cubic diamond (carbon) by GW (G₀W₀@PBE) => computed bandgap energy 5.47 eV [observed: band gap = 5.47 eV (diamond)]
Cd2STe (No. 156) by DFT (PBEsol) => mean atomic volume 29.4 Å³/atom
Cr2MoO9 (No. 164) by DFT (PBE) => mean atomic volume 12.5 Å³/atom
Mg2GaVP4 (I-4) by optB88-vdW => computed bandgap energy 0.00 eV